Ta2SiSeTe (P3m1), -2% uniaxial deformation along [1-100] by rev-vdW-DF2 => D(E) averaged from about 0.2 eV below to about 0.2 eV above EF 0.265 states/eV per atom, E_strain 3.604 meV per atom, uniaxial stress (+ tensile, − compressive) -2.699 GPa
Hf3Nb2N5 (C2/m) by r2SCAN => enthalpy of formation -1.71 eV per atom
ScGe2 (scandium digermanide) (Cmcm), +2.25% [100]/[001] shear strain by LDA => D(E) averaged from about 0.2 eV below to about 0.2 eV above EF 0.372 states/eV per atom, E_strain 2.781 meV per atom, shear stress 2.265 GPa
Be8Ta3Ti (Fmmm) by PET-OMat-S (machine-learned potential) => frequency of the lowest Γ-point optical mode (negative values denote imaginary frequencies) 32.22 cm⁻¹
Cs2Li2RhO4 (Immm), +3% (001) biaxial strain, out-of-plane dimension fixed by r2SCAN => max. atomic spin moment ms 0.586 μB, E_strain 12.16 meV per atom, ⟨σ∥⟩ (tension positive) 4.094 GPa
Ru3GaC (Pm-3m) by HSE06 => calculated VBM–CBM gap 0.00 eV
ordered PbZr0.5Ti0.5O3 (P4/mmm) by DD-RSH-CAM => lowest photon energy hν with α ≥ 10 μm⁻¹ 4.666 eV, reflectance R at λ = 589 nm 17.75 %, 589 nm refractive index 2.456, extinction coefficient k at 589 nm 0.000, 193 nm refractive index 2.929, extinction coefficient k at 193 nm 1.413; vs observed: PbZr0.5Ti0.5O3 (alloy, P4mm): refractive index 2.54 (film, ellipsometry at 633 nm)
SrPtGe3 (I4mm), biaxial ε∥ = -3%, (001) plane by PET-OMat-S (machine-learned potential) => volume 20.5 A^3/atom
Mg3PdAu5Zn3 (Imm2), +1% uniaxial deformation along [100] by PBEsol => D(E) averaged from about 0.4 eV below to about 0.4 eV above EF 0.261 states/eV per atom, E_strain 0.515 meV per atom, uniaxial stress (+ tensile, − compressive) 0.541 GPa
Hf3NbO8 (P-4m2), biaxial ε∥ = -1.5%, (001) plane by rev-vdW-DF2 => volume 10.6 A^3/atom
Cu2CdSiS2Se2 (C2) by PBEsol+D3(BJ) => calculated direct gap Eg,dir 0.549 eV
Ru3In2B2 (Cmmm) by PBEsol => K0 202 GPa